Pd8Au7In3 [Amm2], (010) facet
functional: r2SCAN+rVV10
work function: 4.87 eV

WCo6Ge [Fm-3m]
functional: DFT-r2SCAN
volume: 11.4 Å³ per atom

HoBeSi [P4/nmm]
functional: DFT-r2SCAN
remark: 4f moments left out
largest atomic moment: 0.18 μB
magnetisation: 0.13 T
size of the spin polarisation at Fermi level: 48 %

Sc4Se3SCl4 [P2/c]
functional: r2SCAN+D4
volume: 24.5 Å³ per atom

Nb7In2C6 [R-3m]
functional: DFT-r2SCAN
magnetic moment: 0.00 μB per atom

molybdenum monoboride (MoB) [Pnma], (210) facet, slab: large
functional: DFT-r2SCAN
adsorption energy of F by r2SCAN: -0.65 eV

AgAl3P2S2 [Pmc21]
functional: DFT-r2SCAN
shear modulus: 29 GPa
Young's modulus: 78 GPa

Cu2SiO3 [P-42m], pH: 7
functional: a Pourbaix diagram (r2SCAN, with tabulated energies of ions and oxides)
driving force to decompose in water at pH 7 and 1.23 V: 0.36 eV per atom
share of its atoms other than O and H that dissolve or leave as gas at pH 7 and 1.23 V: 33 %
volume of the solids with oxygen that it turns into at pH 7 and 1.23 V, over its own: 0.3

molybdenum sulfoselenide (MoSeS) [P-3m1]
functional: r2SCAN+rVV10
volume: 19.5 Å³ per atom

Hf3Ti3C2N3 [Cm]
functional: DFT-r2SCAN
formation energy: -1.48 eV per atom

selenium(VI) oxide (SeO3) [R-3]
functional: r2SCAN+rVV10
formation energy: -0.42 eV per atom
experiment: SeO3 (P-421c): formation enthalpy -39.9 kcal/mol (298 K)

Ti4Mo3Co [R-3m], (02-21) facet
functional: DFT-r2SCAN
surface energy: 2.51 J/m²

BaLaPd2 [Pmn21]
functional: DFT-r2SCAN
density: 7.22 g/cm³
energy above competing phases: 16 meV/atom
cohesive energy: 4.25 eV/atom
states at Fermi level: 0.78 per eV per atom

CaSnSe2 [P4/mmm]
functional: r2SCAN+rVV10
magnetic moment: 0.00 μB per atom

K2Cu2Pt3S8 [C2/m], elements: metals
functional: DFT-r2SCAN
energy of the cheapest swap of two unlike atoms: 1.86 eV

Ti6Al2N [I4/mmm]
functional: DFT-r2SCAN
density: 4.34 g/cm³
energy above competing phases: 45 meV/atom
cohesive energy: 5.14 eV/atom
states at Fermi level: 0.87 per eV per atom